Calculated properties

## Rb3TiS3Br in P2_1, no. 4, no spin
r2SCAN+rVV10 results
volumetric mass density: 3.20 g/cc
cohesive energy: 3.89 eV atom⁻¹

## EuZnH4 in P21/m
r²SCAN results
maximum on-site magnetic moment: 6.64 μB
magnetisation μ0M: 1.22 T
energy change from FM to the most stable non-FM ordering: 6 meV per magnetic atom

## Y4Pt3 in I-43d, no. 220
PBE results
volumetric mass density: 9.32 g/cc
ΔE vs. competing phases: 39 meV per atom
cohesive energy: 5.85 eV atom⁻¹
Fermi-level density of states: 0.43 per eV per atom

## Li2NiO3 in C2/m, no. 12
r²SCAN results
ΔEf: -1.67 eV atom⁻¹

## NaCoS2 in P-1
r²SCAN results
ΔEf: -0.68 eV atom⁻¹

## Ge2SbTe2 in R-3m
r2SCAN+D4 results
atomic volume: 26.9 Å³ per atom

## KBiPt2O6 in C2/m
r²SCAN results
net spin moment: 0.00 Bohr magnetons per atom

## KNp2O6 in P4/mmm, no. 123
r²SCAN results
maximum on-site magnetic moment: 1.44 μB
magnetisation μ0M: 0.24 T
magnitude of the spin polarization at the Fermi level: 100 %
energy change from FM to the most stable non-FM ordering: 27 meV per magnetic atom

## KMnF4 (potassium tetrafluoromanganate(III)) in P2/c, no. 13
r2SCAN+rVV10 results
atomic volume: 15.4 Å³ per atom
experimental value: KMnF4 (P21/c): volume 14.15 Å³/atom (293 K, diffraction)

## Li2AgLuCl6 in P-31c, no. 163
HSE06 results
theoretical smallest direct gap: 5.41 eV

## HgO (mercury monoxide) in R-3, no. 148
r2SCAN+rVV10 results
ΔEf: -0.37 eV atom⁻¹
experimental value: HgO (red, orthorhombic, Pnma): formation enthalpy -91 kJ/mol

## Pd5Ag2ZnSn2 in R-3m
r²SCAN results
volumetric mass density: 10.70 g/cc
ΔE vs. competing phases: 49 meV per atom
cohesive energy: 3.81 eV atom⁻¹
Fermi-level density of states: 0.33 per eV per atom